| Formula | Space group | Case | Method | Remark | Result | observed |
|---|---|---|---|---|---|---|
| orthorhombic Ni3Ag | No. 25 | - | WC | - | formation enthalpy 0.27 eV/atom | - |
| trigonal Mg3Cd2ZnSe6 | No. 156 | at the lattice parameters of Mg3Cd2ZnS6 | HSE06 | - | calculated energy gap 2.46 eV | - |
| β-TeO2 | - | (001)-plane biaxial strain: -4.5%, cell clamped out of plane | RS-DDH | - | calculated Eg^dir 3.501 eV | unstrained TeO2 (Pbca): optical gap 3.7 eV (optical absorption) |
| HfCo2P2 | P-3m1 | - | PBEsol+DMFT | - | largest long-lived d-shell local moment in the paramagnetic state 0.138 μB; maximum short-time (τ = 0) d-shell moment 1.378 μB; quasiparticle mass enhancement 1/Z 1.229 | - |
| KIF | I4/mmm | - | r2SCAN | - | formation enthalpy -1.98 eV/atom | - |
| triclinic C18H12Br4 | No. 2 | external pressure of 8 GPa | BEEF-vdW | - | atomic volume 9.8 Å³ per atom | - |
| monoclinic Mn6Ga2Al | No. 12 | - | PBEsol | doubtful | density of electronic states g(E) within roughly 0.2 eV on either side of the Fermi level 1.041 states/eV per atom; spin polarization near the Fermi level 14.46 %; highest spin magnetic moment among all atomic sites 0.892 μB | - |
| CsO2Cl | Cmcm | +1.5% biaxial strain in the (100) plane | HSE06+BSE | - | binding energy Eb of the lowest-energy direct exciton 3.380 eV | - |
| orthorhombic FeSn2 | No. 70 | alternating spin-up and spin-down (010) planes | r2SCAN | - | net magnetization 0.00 μ_B/atom | - |
| L12 Fe3Pt | No. 221 | uniaxial strain ∥ [110]: +4.5%, transverse dimensions constant | r2SCAN | - | average Fermi velocity 3.084 10⁵ m/s; spin polarization near the Fermi level -76.66 %; highest spin magnetic moment among all atomic sites 3.115 μB; uniaxial stress (tension positive) 6.998 GPa | unstrained Fe3Pt (ordered fcc, Pm-3m): ordered moment 2.7 μB (for Fe) |
| tetragonal AgPd5AlGa | No. 107 | - | PBEsol | - | formation enthalpy -0.53 eV/atom | - |
| tetragonal MgPb4Se4Te | No. 107 | - | PBEsol | - | atomic volume 28.2 Å³ per atom | - |
| Ta4O5 | I4/m | - | r2SCAN | - | volumetric mass density 13.48 g/cm^3; mean nearest-neighbor separation 2.141 Å; length of lattice vector a 6.826 Å; length of lattice vector c 4.248 Å; average distance from the O site to the atoms in its nearest-neighbour shell 2.199 Å | - |
| HfNbS4 | P-3m1 | +1.6% uniaxial strain along [1-100] | HSE06 | - | calculated energy gap 0.00 eV | - |
| AlB2-type NbB2 | P6/mmm | +1.5% shear strain between [11-20] and [0001] | LDA | - | density of electronic states g(E) within roughly 0.2 eV on either side of the Fermi level 0.350 states/eV per atom; average Fermi velocity 8.117 10⁵ m/s | - |
| monoclinic MgMn2O3 | No. 12 | - | r2SCAN | - | formation enthalpy -2.26 eV/atom | - |
| trigonal Fe5Si | No. 164 | under biaxial strain of -1% in the (0001) plane | WC | - | net magnetization 1.56 μ_B/atom | - |
| rhombohedral H4MnSb3NS6 | No. 146 | - | PET-OMat-S (machine-learned potential) | - | bulk modulus K 18 GPa | - |
| Pt2NiAgTi8 | P2/m | - | HSE06 | doubtful: it includes the strain energy of another functional's geometry | formation enthalpy -0.32 eV/atom | - |
| rhombohedral Fe5Cu3 | No. 166 | - | PBEsol | - | atomic volume 11.2 Å³ per atom | - |
| tetragonal IrCu7 | No. 123 | - | PET-OMat-S (machine-learned potential) | - | formation enthalpy 0.05 eV/atom | - |
| hexagonal MgPdO3 | No. 194 | - | r2SCAN | - | atomic volume 15.8 Å³ per atom | - |
| TiOsFeAl | F-43m | +2.4% biaxial strain in the (001) plane | r2SCAN | - | density of electronic states g(E) within roughly 0.2 eV on either side of the Fermi level 0.729 states/eV per atom; average Fermi velocity 2.365 10⁵ m/s; spin polarization near the Fermi level -78.97 %; highest spin magnetic moment among all atomic sites 1.601 μB; orbital magnetic moment μL of the most magnetic species 0.089 μB; strain energy per atom 14.30 meV/atom | - |
| tetragonal Y3Ru2Sn | No. 123 | - | LDA | - | atomic volume 20.6 Å³ per atom | - |